* Mn2AuZn in P4/mmm, no. 123, uniaxial strain ε = -1.5% along [001]: CHGNet 0.3.0 (machine-learned potential) atomic volume 15.7 Å3/atom
* NbRu3O8 in Cmmm, no. 65: GGA-PBE atomic volume 10.9 Å3/atom
* AuCuGe2 in P-3m1: GGA-PBE atomic volume 17.9 Å3/atom
* lithium indium oxide in Cmmm, no. 65: SevenNet-l3i5 (machine-learned potential) atomic volume 13.9 Å3/atom
* InGaSc2N4 in P-42m: PET-OMAD-S+D3(BJ) (machine-learned potential) atomic volume 13.5 Å3/atom
* B2 MgAu, at 8 GPa: LAK atomic volume 16.7 Å3/atom [observed: MgAu (Pm-3m) at ambient pressure: volume 17.31 Å³/atom (diffraction)]
* MgZnO2 in I41/amd: GGA-PBEsol atomic volume 9.5 Å3/atom
* CuSnF6 in P-1, no. 2: MACE-MPA-0 (machine-learned potential) (remark: doubtful) atomic volume 14.8 Å3/atom [observed: volume 13.44 Å³/atom (diffraction)]
* ScBa2NbO6 in P4/mmm, no. 123, ε_biax = +1.6% in the (001) plane: MACE-MPA-0 (machine-learned potential) atomic volume 14.9 Å3/atom
* monoclinic potassium chromium trifluoride, ε_biax = -0.8% in the (001) plane: GGA-PBE atomic volume 15.1 Å3/atom [observed: unstrained KCrF3 (C2/m): volume 14.55 Å³/atom (diffraction)]
* Co3NiSi8 in Pm-3m, no. 221, uniaxial strain ε = +2.4% along [001]: GGA-PBE atomic volume 13.1 Å3/atom
* Mg3Zn5O8 in Pm, no. 6: DFT-LDA atomic volume 11.5 Å3/atom
* LiAu2As2 in I4/mmm, no. 139: GGA-PBE atomic volume 21.3 Å3/atom
* C54 niobium disilicide in Fddd, no. 70: GGA-PBE atomic volume 14.8 Å3/atom [observed: NbSi2 (P6222): volume 14.60 Å³/atom (diffraction)]
* TiHfCN in R3m, no. 160: GGA-PBEsol atomic volume 10.7 Å3/atom
* AuCu3-type YSn3: GGA-PBEsol atomic volume 25.1 Å3/atom
* Ba3SnTi2O9 in P4/mmm, no. 123, ε_biax = +1% in the (100) plane: CHGNet 0.3.0 (machine-learned potential) atomic volume 13.8 Å3/atom
* Hg6SeTe5 in P2/m, no. 10: PET-OMAD-S (machine-learned potential) atomic volume 26.6 Å3/atom
* Zr3VB4 in Pm, no. 6: GGA-PBE atomic volume 12.5 Å3/atom
* Dy4Ni2InGe4 in C2/m, no. 12: GGA-PBE atomic volume 20.0 Å3/atom [observed: volume 19.69 Å³/atom (293 K, diffraction)]
* BaTaO3 in Pm-3m, no. 221: DFT-LDA atomic volume 13.2 Å3/atom
* CuGaSSe in P3m1, no. 156, uniaxial strain ε = +1.5% along [0001]: GGA-PBEsol atomic volume 20.4 Å3/atom
* GeSiN2O in Cm, no. 8, ε_biax = -1.5% in the (001) plane: PET-OMat-S (machine-learned potential) atomic volume 12.9 Å3/atom
* ZrNi6Si6 in P6/mmm, no. 191, uniaxial strain ε = +1.5% along [0001]: GFN1-xTB (tight binding) atomic volume 14.3 Å3/atom
* hcp Ta in P63/mmc: GGA-PBEsol atomic volume 18.2 Å3/atom [observed: Ta (P-421m): volume 18.41 Å³/atom (diffraction)]
* KLaSn2O6 in P4/mmm, no. 123, ε_biax = -1% in the (110) plane: PET-OMat-S (machine-learned potential) atomic volume 13.7 Å3/atom
* HfZr2TaSi4 in Pmmm, no. 47: PET-MAD-S 1.6 (machine-learned potential) atomic volume 17.5 Å3/atom
* Hf7ZrN8 in P-6m2, no. 187, ε_biax = +1% in the (10-10) plane: GGA-PBEsol atomic volume 11.6 Å3/atom
* ditungsten boride in I4/mcm, no. 140, ε_biax = -2% in the (001) plane: GGA-PBE atomic volume 12.2 Å3/atom [observed: unstrained W2B (I4/mcm): volume 12.26 Å³/atom (diffraction)]
* Sn2ZnSe3 in I4/mmm, no. 139: optB88-vdW atomic volume 26.0 Å3/atom
* Ba2CuTe3 in P-6, no. 174: PW91 atomic volume 49.0 Å3/atom
* simple cubic Bi in Pm-3m, started as P21/m: SevenNet-l3i5 (machine-learned potential) atomic volume 35.2 Å3/atom [observed: Bi (R-3m): volume 35.38 Å³/atom (diffraction)]